{"formula": "AlNiY", "sg": "P-62m", "xc": "LAK", "formation energy [eV/atom]": -0.54}
{"formula": "Ba2Ca6La3Sr", "sg": "I4mm", "case": "+3% biaxial strain in the (110) plane, other dimensions held", "xc": "PBEsol", "remark": "without LO-TO splitting", "highest-frequency Γ mode without LO–TO splitting [cm-1]": 149}
{"formula": "Ag2AuSe4TiTl", "sg": "P-42m", "xc": "PBEsol", "remark": "without LO-TO splitting", "highest-frequency Γ mode without LO–TO splitting [cm-1]": 307}
{"formula": "Ba4SiGe", "sg": "R-3m", "xc": "LDA", "minimum optical phonon frequency ω_min at the Γ point (imaginary modes negative) [cm-1]": 45.25}
{"formula": "Ta6CN5", "sg": "P-6m2", "xc": "PBEsol", "bulk modulus B_0 [GPa]": 352}
{"formula": "Sr2Ca2Ru4SiGe3", "sg": "I4mm", "xc": "rev-vdW-DF2", "N(E) within ~0.4 eV of E_F [states/eV per atom]": 0.442}
{"formula": "PtTe2", "sg": "P-3m1", "xc": "r²SCAN", "cell volume per atom [Å³/atom]": 26.1, "measured": "volume = 24.43 Å³/atom (diffraction)"}
{"formula": "FeGe2Mn3Ni2", "sg": "Fmmm", "xc": "MACE-MPA-0 (machine-learned potential)", "bulk modulus B_0 [GPa]": 129}
{"formula": "Al5InN6", "sg": "P31m", "case": "on the lattice of GaAl5N6", "xc": "DD-RSH-CAM", "theoretical VBM–CBM gap [eV]": 5.46}
{"formula": "AuZn2Zr3", "sg": "P4mm", "xc": "r²SCAN", "N(E) within ~0.2 eV of E_F [states/eV per atom]": 0.422, "direction-averaged Drude plasma frequency [eV]": 2.714, "in-plane Drude plasma frequency [eV]": 3.224, "ħω_p,c [eV]": 1.144, "direction-averaged ρλ [10⁻¹⁶ Ω m²]": 27.30, "ρλ perpendicular to the c-axis [10⁻¹⁶ Ω m²]": 19.90}
{"formula": "AuHf2Rh", "sg": "P4/mmm", "xc": "r²SCAN", "formation energy [eV/atom]": -0.65}
{"formula": "CeZrPd2Sb2", "sg": "C2/m", "xc": "mBEEF", "maximum local spin moment [μ_B]": 1.010}